Computed values

CoRh$_2$O$_4$ (cobalt rhodite) (Fd$\bar{3}$m, #227)
functional: r²SCAN
largest atomic moment: 2.38 μB
magnetisation: 0.00 T
lead of parallel spins over the best other order: -10 meV per magnetic atom
experiment: ordered moment 3.11 μB (for Co, at 4 K, by neutron diffraction, on a powder)

SrCeSi4 (I-4m2)
functional: r²SCAN
remark: the magnetic order is undecided
largest atomic moment: 0.96 μB
magnetisation: 0.00 T
size of the spin polarisation at Fermi level: 0.00 %